Simulation summary

half-Heusler HfPtPb [F-43m] | PBEsol | V/N: 21.8 Å^3/atom
Rh2Co [C2/m] | r²SCAN | V/N: 13.1 Å^3/atom
Sc6RuTe2 [P-62m], uniaxial [1-100] strain of -1.5% | r²SCAN | V/N: 22.2 Å^3/atom
PtAgSn6 [R-3] | PET-OMAD-S (machine-learned potential) | V/N: 24.5 Å^3/atom
AuCl3 [P21/c], +3% biaxial strain parallel to (001) | rev-vdW-DF2 | V/N: 26.5 Å^3/atom [measured: unstrained AuCl3 (P21/c): volume = 26.81 Å³/atom (diffraction)]
TiNiAl6 [C2], -0.8% uniaxial strain along [100] | r2SCAN+rVV10 | V/N: 14.6 Å^3/atom
TaPt2Se3Te3 [Cm] | rVV10 | V/N: 25.9 Å^3/atom
MgNb2C [R3m] | PBEsol | V/N: 15.7 Å^3/atom
MnS6F2 [C2/m], nonmagnetic calculation | rev-vdW-DF2 | V/N: 16.9 Å^3/atom
Zn4SSe3 [P3m1] | PET-OMat-S (machine-learned potential) | V/N: 22.8 Å^3/atom
TiSi3C4 [Amm2] | GFN1-xTB (tight binding) | V/N: 11.3 Å^3/atom
Ta2Zn2C [R-3m] | SevenNet-l3i5 (machine-learned potential) | V/N: 14.9 Å^3/atom
β-PbO, at 1 gigapascals | rev-vdW-DF2 | V/N: 18.9 Å^3/atom [measured: PbO (Pbcm) at ambient pressure: volume = 19.30 Å³/atom (diffraction)]
Si5S6 [C2/m] | PBEsol | V/N: 16.9 Å^3/atom
In2Al5P3As4 [R3m], at 1 GPa | GFN1-xTB (tight binding) | V/N: 22.5 Å^3/atom
TiAu2 [I4/mmm] | PBEsol | V/N: 16.6 Å^3/atom [measured: volume = 16.74 Å³/atom (diffraction)]
ZnTe [R3m] | CHGNet 0.3.0 (machine-learned potential) | V/N: 29.7 Å^3/atom [measured: ZnTe (F-43m): volume = 28.22 Å³/atom (diffraction)]
Ru4CoAu4 [I4/mmm], -1.2% biaxial strain in the (100) plane | HISS (remark: doubtful) | V/N: 15.7 Å^3/atom
ordered CdS0.2Se0.8 [I4/m] | PET-OMat-S (machine-learned potential) | V/N: 23.2 Å^3/atom
Ir5CoAl4 [P4/mmm] | PET-OMat-S (machine-learned potential) | V/N: 13.6 Å^3/atom
Cu2HgSnTe4 [Fmm2] | SevenNet-l3i5 (machine-learned potential) | V/N: 31.2 Å^3/atom
UCuAs2 [P4/nmm] | r²SCAN | V/N: 19.0 Å^3/atom
Li2CdSiTe4 [I-42m] | PBEsol+D3 | V/N: 29.1 Å^3/atom
CePt [R-3m] | PBEsol | V/N: 18.7 Å^3/atom [measured: CePt (Cmcm): volume = 23.78 Å³/atom (diffraction)]